Relaxed structures from a DFT study of C on O's site in TiO2 (I41/amd)

They can include metastable forms and reference structures, such as a clean host or a free molecule. Learned potentials proposed many of the starting structures, and made any amorphous part.

A periodic cell (CO47Ti24, charge +2), relaxed in r2SCAN with forces of up to 0.17 eV/Å left:
72
Lattice="0 0 9.58 -7.5551 7.5551 0 -9.4438 -1.8888 4.79" pbc="T T T"
Ti -3.81 2.847 1.219
Ti -7.531 6.534 1.151
O -9.397 6.79 1.547
O -5.687 2.834 1.627
O -7.615 2.703 3.205
O -3.828 2.817 3.219
O -11.307 6.647 3.152
O -7.545 6.609 3.151
Ti -9.46 3.096 3.541
Ti -9.413 6.756 3.535
Ti -5.625 -0.952 3.574
Ti -5.724 2.799 3.61
O -9.438 4.827 3.89
O -5.697 0.922 4.003
O -1.877 1.006 3.982
O -13.163 4.718 3.983
O -5.717 4.697 3.974
O -9.442 0.257 4.535
O -9.451 2.905 5.441
C -9.426 -0.601 5.488
O -9.47 6.631 5.533
O -5.682 -0.942 5.563
O -13.27 2.838 5.589
O -5.676 2.818 5.585
Ti -5.682 0.928 5.992
Ti -1.947 0.98 5.965
Ti -13.219 4.729 5.968
Ti -5.65 4.705 5.98
Ti -9.453 4.805 5.999
O -15.13 4.814 6.339
O -3.795 0.938 6.377
Ti -9.464 1.254 6.375
O -7.554 4.723 6.381
O -11.334 4.751 6.377
O -11.347 1.017 6.485
O -7.571 0.96 6.476
O -1.866 0.942 7.917
O -9.454 4.629 7.931
O -13.234 4.712 7.945
O -5.638 0.936 7.994
O -5.662 4.695 7.964
O -9.453 1.11 8.206
Ti -7.54 4.591 8.346
Ti -7.481 0.884 8.445
Ti -3.761 0.973 8.384
Ti -15.118 4.675 8.361
Ti -11.357 4.753 8.374
Ti -11.45 1.016 8.462
O -7.535 -0.966 8.762
O -7.473 2.794 8.819
O -3.749 2.839 8.801
O -11.427 2.874 8.823
O -7.585 6.482 8.754
O -11.297 6.624 8.769
O -15.068 4.688 10.332
O -7.544 0.904 10.407
O -11.368 0.964 10.418
O -3.783 0.971 10.357
O -7.576 4.688 10.384
O -11.275 4.755 10.379
Ti -7.474 -0.986 10.729
Ti -7.564 2.788 10.791
Ti -11.337 2.873 10.794
Ti -11.299 6.636 10.752
O -9.433 -1.058 11.034
O -5.631 -0.948 11.156
O -13.214 2.864 11.201
O -9.448 2.853 11.155
O -7.548 -1.024 12.708
O -11.305 2.755 12.787
Ti -9.419 -1.262 12.887
Ti -13.22 2.828 13.176

A periodic cell (CO95Ti48, charge +2), relaxed in r2SCAN:
144
Lattice="0 -7.5551 9.58 0 7.5551 9.58 -11.3326 -7.5551 0" pbc="T T T"
O -3.743 -2.816 0.807
Ti -7.549 -4.719 1.227
O -5.669 -4.703 1.617
O -1.855 -0.814 1.591
O -7.523 -4.736 3.228
O -3.775 -4.717 3.192
O 0.001 -0.977 3.187
O -3.756 -0.944 3.181
Ti -9.453 -8.489 3.61
Ti -5.637 -4.715 3.622
Ti -5.648 -0.944 3.598
Ti -1.877 -0.921 3.605
Ti -9.353 -4.729 3.701
O -9.463 -6.606 4.03
O -5.665 -6.609 4.013
O -5.648 -2.826 4.017
O -1.895 -2.825 4.002
O -1.872 0.946 4.029
O -9.448 -8.498 5.596
O -9.38 -4.717 5.647
O -5.661 -4.715 5.6
O -1.874 -4.724 5.573
O -5.649 -0.943 5.588
O -1.882 -0.943 5.598
O -1.952 2.838 5.647
Ti -9.444 -10.396 5.983
Ti -9.429 -6.622 6.02
Ti -5.685 -6.611 5.99
Ti -9.409 -2.813 6.005
Ti -5.647 -2.823 6.005
Ti -1.887 -2.838 5.976
Ti -5.644 0.942 5.985
Ti -1.9 0.934 6.017
O -7.552 -6.625 6.414
O -3.794 -6.6 6.39
O -11.33 -2.837 6.389
O -7.53 -2.808 6.419
O -3.753 -2.823 6.421
O 0.001 -2.789 6.378
O -3.78 0.93 6.412
O 0.001 0.983 6.403
O -1.874 -6.614 7.924
O -9.491 -10.502 7.999
O -9.441 -6.585 7.994
O -5.66 -6.615 7.993
O -1.841 -2.945 8
O -9.433 -2.839 7.985
O -5.644 -2.831 8.002
O -5.669 0.939 7.991
O -1.892 0.975 7.993
O -1.895 4.705 7.984
Ti -11.324 -2.905 8.333
Ti -0.001 -2.588 8.347
Ti -7.569 -10.4 8.402
Ti -7.543 -6.612 8.406
Ti -3.782 -6.598 8.389
Ti -7.534 -2.826 8.399
Ti -3.759 -2.838 8.402
Ti -3.784 0.949 8.405
Ti -7.54 0.952 8.388
Ti 0.001 1.034 8.351
O -0.001 -0.856 8.737
O -7.597 -8.507 8.796
O -3.763 -8.486 8.796
O -11.329 -4.716 8.816
O -7.54 -4.716 8.802
O -3.76 -4.724 8.811
O -7.561 -0.933 8.797
O -3.733 -0.948 8.796
O -3.796 2.841 8.802
O -0.008 6.512 8.785
O -0.001 -5.394 9.349
C -11.329 -13.812 10.301
O 0.001 -2.772 10.26
O -7.567 -10.391 10.389
O -7.547 -6.609 10.382
O -3.767 -6.592 10.377
O -7.59 -2.819 10.388
O -3.769 -2.834 10.39
O -3.786 0.949 10.382
O -7.571 0.962 10.379
O -0.002 0.956 10.376
O 0 4.709 10.394
Ti -7.543 -8.499 10.782
Ti -3.772 -8.483 10.78
Ti -7.551 -4.715 10.776
Ti -3.793 -4.717 10.805
Ti -11.329 -1.009 10.775
Ti -7.559 -0.93 10.78
Ti -3.79 -0.941 10.782
Ti -0.003 -0.874 10.834
Ti -3.788 2.843 10.775
Ti -0.002 2.834 10.833
O -9.445 -8.5 11.19
O -5.653 -8.491 11.182
O -9.443 -4.724 11.19
O -5.667 -4.702 11.197
Ti -0.005 -4.414 11.208
O -5.68 -0.935 11.183
O -1.889 -0.946 11.189
O -9.476 -0.821 11.168
O -1.892 2.833 11.19
O -9.451 -12.241 11.296
O -1.886 -4.688 11.295
O -7.537 -8.499 12.764
O -7.561 -4.716 12.773
O -3.815 -4.739 12.807
O -0.001 -0.987 12.767
O -7.577 -0.941 12.762
O -3.795 -0.942 12.764
O -0.001 2.834 12.78
O -0.002 -4.571 13.04
Ti -9.413 -8.513 13.173
Ti -9.438 -4.711 13.168
Ti -5.703 -4.711 13.204
Ti -1.92 -0.952 13.178
Ti -5.684 -0.941 13.18
Ti -1.9 2.85 13.165
Ti -1.991 -4.716 13.284
O -1.915 0.941 13.549
O -9.368 -10.377 13.61
O -9.418 -6.611 13.551
O -5.669 -6.61 13.592
O -9.438 -2.825 13.581
O -5.686 -2.825 13.596
O -1.968 -2.825 13.61
O -9.411 -8.496 15.162
O -9.457 -4.722 15.153
O -5.669 -4.714 15.179
O -5.684 -0.941 15.167
O -1.916 -0.942 15.161
Ti -9.373 -6.604 15.51
Ti -1.956 0.956 15.513
Ti -5.682 -2.823 15.585
Ti -1.918 -2.811 15.594
O -11.33 -6.7 15.828
O -7.536 -6.598 15.971
O -7.577 -2.823 16.002
O -3.801 -2.804 15.998
O -9.456 -6.623 17.507
O -5.685 -2.831 17.583
Ti -11.327 -6.903 17.682
Ti -3.793 -2.823 17.978
O -7.571 -4.727 18.392

A periodic cell (CO47Ti24, charge +2), relaxed in HSE06:
72
Lattice="0 0 9.58 -7.5551 7.5551 0 -9.4438 -1.8888 4.79" pbc="T T T"
Ti -3.811 2.853 1.212
Ti -7.535 6.497 1.164
O -5.687 2.836 1.637
O -9.4 6.758 1.561
O -7.548 6.608 3.145
O -11.31 6.651 3.141
O -7.61 2.738 3.198
O -3.822 2.817 3.203
Ti -9.458 3.137 3.533
Ti -9.417 6.766 3.534
Ti -5.625 -0.95 3.576
Ti -5.716 2.805 3.61
O -9.437 4.841 3.906
O -5.696 0.925 4.013
O -1.884 1.003 3.999
O -13.167 4.722 3.995
O -5.707 4.7 3.988
O -9.437 0.237 4.535
O -9.455 2.91 5.424
C -9.429 -0.606 5.482
O -9.474 6.633 5.528
O -5.689 -0.939 5.554
O -13.267 2.841 5.572
O -5.672 2.823 5.573
Ti -5.679 0.931 5.99
Ti -1.949 0.982 5.974
Ti -13.221 4.731 5.967
Ti -5.648 4.707 5.98
Ti -9.458 4.811 6.009
O -15.138 4.788 6.35
O -3.795 0.95 6.388
Ti -9.462 1.247 6.359
O -7.557 4.724 6.392
O -11.338 4.757 6.391
O -11.347 1.028 6.489
O -7.566 0.976 6.484
O -1.865 0.919 7.913
O -9.454 4.637 7.923
O -13.235 4.711 7.934
O -5.635 0.928 7.984
O -5.66 4.684 7.952
O -9.451 1.094 8.169
Ti -7.537 4.578 8.339
Ti -7.479 0.882 8.437
Ti -3.764 0.971 8.386
Ti -15.119 4.676 8.363
Ti -11.36 4.753 8.375
Ti -11.447 1.016 8.451
O -7.53 -0.965 8.78
O -7.479 2.792 8.832
O -3.743 2.84 8.805
O -11.419 2.872 8.83
O -7.572 6.466 8.772
O -11.304 6.621 8.782
O -3.779 0.974 10.347
O -15.072 4.69 10.322
O -7.544 0.904 10.392
O -11.368 0.965 10.399
O -7.572 4.679 10.374
O -11.294 4.757 10.366
Ti -7.474 -0.988 10.737
Ti -7.563 2.778 10.797
Ti -11.336 2.874 10.788
Ti -11.306 6.636 10.752
O -9.434 -1.055 11.067
O -5.637 -0.941 11.171
O -13.212 2.866 11.21
O -9.448 2.87 11.164
O -7.549 -1.035 12.703
O -11.299 2.789 12.772
Ti -9.418 -1.292 12.896
Ti -13.217 2.832 13.174

A periodic cell (CO47Ti24, charge +2), relaxed in DD-RSH-CAM with forces of up to 0.16 eV/Å left:
72
Lattice="0 0 9.58 -7.5551 7.5551 0 -9.4438 -1.8888 4.79" pbc="T T T"
Ti -3.805 2.853 1.21
Ti -7.534 6.469 1.178
O -5.679 2.822 1.642
O -9.405 6.723 1.573
O -7.548 6.617 3.139
O -11.318 6.659 3.134
O -7.606 2.766 3.184
O -3.819 2.825 3.192
Ti -9.458 3.156 3.525
Ti -9.425 6.768 3.532
Ti -5.633 -0.95 3.578
Ti -5.708 2.812 3.606
O -9.441 4.856 3.916
O -5.705 0.93 4.024
O -1.891 1.005 4.003
O -13.179 4.724 4.007
O -5.697 4.705 4
O -9.439 0.208 4.554
O -9.456 2.911 5.406
O -5.693 -0.937 5.547
C -9.434 -0.618 5.505
O -9.472 6.637 5.522
O -13.257 2.838 5.558
O -5.672 2.824 5.559
Ti -5.674 0.938 5.99
Ti -1.95 0.982 5.969
Ti -13.221 4.73 5.967
Ti -5.645 4.706 5.977
Ti -9.46 4.814 6.002
Ti -9.461 1.252 6.347
O -3.794 0.961 6.397
O -7.556 4.718 6.403
O -15.133 4.765 6.366
O -11.337 4.755 6.398
O -11.346 1.037 6.498
O -7.561 0.993 6.498
O -1.869 0.9 7.898
O -13.236 4.716 7.923
O -9.454 4.652 7.908
O -5.659 4.678 7.94
O -5.637 0.927 7.977
O -9.449 1.086 8.153
Ti -7.533 4.581 8.335
Ti -7.481 0.886 8.438
Ti -11.439 1.017 8.446
Ti -3.768 0.965 8.386
Ti -15.116 4.682 8.365
Ti -11.364 4.752 8.372
O -7.53 -0.964 8.791
O -7.491 2.791 8.838
O -3.736 2.84 8.814
O -11.406 2.872 8.836
O -7.561 6.461 8.784
O -11.313 6.621 8.794
O -3.763 0.97 10.336
O -15.076 4.692 10.317
O -7.546 0.907 10.388
O -11.36 0.967 10.389
O -7.564 4.669 10.369
O -11.308 4.754 10.35
Ti -7.479 -0.987 10.739
Ti -7.557 2.77 10.8
Ti -11.34 2.874 10.784
Ti -11.312 6.631 10.754
O -9.437 -1.049 11.082
O -5.641 -0.938 11.182
O -13.212 2.856 11.217
O -9.447 2.87 11.174
O -7.552 -1.037 12.693
O -11.301 2.813 12.756
Ti -9.42 -1.296 12.905
Ti -13.216 2.832 13.172
